Calculated properties

## stannite-type InMn2CuSe4, -2.25% biaxial strain in the (001) plane
r2SCAN results
average volume per atom: 24.3 Å³/atom

## InAu3Sc4 in R-3m, +2% biaxial strain in the (10-10) plane
HSE06 results
average volume per atom: 20.7 Å³/atom

## Se2Cl in C2/m
rVV10 results
average volume per atom: 25.8 Å³/atom

## AlPt2Sc3 in Immm, -3% biaxial strain in the (001) plane
PBEsol results
average volume per atom: 17.9 Å³/atom

## PdPtMgGe in Pmmm
PBEsol results
average volume per atom: 15.0 Å³/atom

## NiCs2Br5 in I4mm
SevenNet-l3i5 (machine-learned potential) results
average volume per atom: 39.1 Å³/atom

## MnMgC2O6 in R-3, -1% biaxial strain in the (10-10) plane
PBEsol results
average volume per atom: 9.6 Å³/atom

## AuBe5-type Ni5Zr in F-43m
LDA results
average volume per atom: 11.7 Å³/atom

## W2MoZr3Si3 in Amm2
optB86b-vdW results
average volume per atom: 16.7 Å³/atom

## Pt2IrNb3 in P4/mmm
vdW-DF2 results
average volume per atom: 17.5 Å³/atom

## L12 GaFe3
HSE06 results
average volume per atom: 12.7 Å³/atom
experiment: volume = 12.45 Å³/atom (diffraction)

## Cd4MgS5 in R3m
HSE06 results
average volume per atom: 24.9 Å³/atom

## strontium aluminum niobate in Fm-3m
PBEsol results
average volume per atom: 11.7 Å³/atom

## Ga5P3As2 in Cm, at 2 GPa
PBEsol results
average volume per atom: 20.6 Å³/atom

## Al2Ti2CN in Imm2
r2SCAN results
average volume per atom: 12.2 Å³/atom

## SnPbNa2Cl6 in R3
PET-OMAD-S (machine-learned potential) results
average volume per atom: 28.1 Å³/atom